[revPBE+D3(BJ)] cubic spinel ZnIn2O4: volume = 13.1 Å³/atom
[hybrid DFT (HSE06)] ordered AlP0.5As0.5 (space group R3m, no. 160): calculated smallest direct gap = 3.007 eV
[DFT (PBEsol)] matlockite-type SrFCl: elastic constant C33 = 77.65 GPa, elastic constant C44 = 28.07 GPa, Poisson's ratio (Hill average) = 0.289, longitudinal speed of sound in a polycrystal = 4.693 km/s, transverse speed of sound in a polycrystal = 2.558 km/s, elastic Debye temperature = 317.2 K; vs expt.: C33 76.8 GPa (ultrasonic and Brillouin scattering), C44 28.7 GPa (ultrasonic and Brillouin scattering)
[DFT (LDA)] wurtzite ZnS (space group P63mc), +2.25% biaxial strain in the (0001) plane, other dimensions held: energy relative to the unstrained cell = 10.73 meV/atom, mean in-plane stress, positive in tension = 4.143 GPa
[DFT (r2SCAN)] ceria (CeO2) (space group Fm-3m), -1% biaxial strain in the (001) plane (remark: without LO-TO splitting): top optical phonon = 452 cm-1; vs expt.: unstrained CeO2 (fluorite, Fm-3m): highest zone-centre phonon 465 cm⁻¹
[DFT (PBE)] PtRh (space group P-3m1, no. 164): density of states within about 0.2 eV of the Fermi level = 1.784 states/eV per atom, mean Fermi velocity = 3.259 10⁵ m/s, Drude plasma energy (mean over directions) = 7.070 eV, Drude plasma energy (in the basal plane) = 7.327 eV, Drude plasma energy (along c) = 6.527 eV, resistivity times mean free path, ρλ (mean over directions) = 4.684 10⁻¹⁶ Ω m²
[optB86b-vdW] B2 W0.5Mo0.5 (space group Pm-3m, no. 221) (remark: doubtful): mean Fermi velocity = 5.876 10⁵ m/s
[MACE-MPA-0 (machine-learned potential)] HfSiC2 (space group P3m1, no. 156) (remark: doubtful: it relaxed to a cell whose proportions differ from the given one's by over 8%): lowest optical phonon at the zone centre (negative if imaginary) = 162.9 cm⁻¹